How well do first-principles methods describe C7H7ClCoN2O4 (C2/c)?

Volume: experiment: 10.48 Å³/atom (295 K, diffraction) | calculated: r²SCAN+rVV10 10.09 Å³/atom